1. USAs [No. 129], neutral As on the S site, 24-atom supercell: r2SCAN density of states N(E) averaged over approximately EF ± 0.4 eV 0.875 states/eV per atom, spin polarization ratio near the Fermi energy 82.05 %, total spin moment ms of the cell 20.61 μ_B, highest spin moment of any atom 2.355 μ_B
2. Ti2Ru3Ni2Al3 [No. 12]: PBEsol ΘD (elastic) 457.6 K
3. HfTi3Al2 [No. 164], vanadium atom occupying a Hf lattice site, 1/6 substitution: r2SCAN a 4.587 Å, lattice parameter c 5.609 Å, mean dopant-site bond length (CN = 14) 2.941 Å, relative change in mean atomic volume -1.314 %
4. hexagonal GaTe [P63/mmc]: HSE06 theoretical width of the largest electronic gap close to EF 0.898 eV, theoretical HOMO-LUMO energy gap ΔEHL 0.898 eV; vs experiment: GaTe (P63/mmc): smallest direct gap 1.45 eV (film, optical transmission)
5. HfTeHI [R3m], sheet, 2 layers: SCAN (remark: doubtful) ionization potential 3.36 eV
6. Ca6AuSb2 [P-62m], (10-10) surface, 21.3 Å film: r2SCAN mean NN distance 3.156 Å, film thickness (nucleus to nucleus) 19.71 Å, minimum atomic pair distance r_min 3.045 Å
7. Pt5PdCu4 [P4/mmm], (101) surface, 10.8 Å film: HISS theoretical electronic band gap 0.00 eV
8. Ti4C2SbP [No. 187], neutral P vacancy, 32-atom supercell: HSE06 density of states N(E) averaged over approximately EF ± 0.4 eV 0.400 states/eV per atom
9. Hg2NiTeO6 [R-3], Al substituting for Hg, 1 in 8: r2SCAN (remark: not the ground state) a 5.455 Å, lattice parameter c 13.71 Å, mean dopant-site bond length (CN = 3) 1.930 Å, relative change in mean atomic volume -0.540 %
10. In2B2As3Sb(010) [No. 8], film thickness 3.7 Å: HSE06 (remark: doubtful: it includes the strain energy of another functional's geometry) surface energy γ 0.30 J/m^2
11. RbNa4I5 [No. 12], neutral I on the Na site (site 1 of 2), vs. pure elements, 30 atoms/cell: MACE-MPA-0 (machine-learned potential) formation energy 2.59 eV
12. AlInGa2As4 [No. 111]: r2SCAN cell volume per atom 24.1 A^3/atom
13. Tl2HgSiTe4 [No. 121], neutral Hg vacancy, vs. pure elements, 32 atoms/cell: PBEsol formation energy 1.46 eV
14. CeSbTe [P4/nmm], (101) surface, 7.8 Å film: r2SCAN work function Φ 4.70 eV
15. Zr3TiMoC5 [No. 8], neutral C vacancy (site 3 of 5), vs. pure elements, 30 atoms/cell: r2SCAN (remark: doubtful: it includes the strain energy of another functional's geometry) formation energy 0.87 eV
16. Cs2AgF5 [No. 123]: PBEsol compression modulus 19 GPa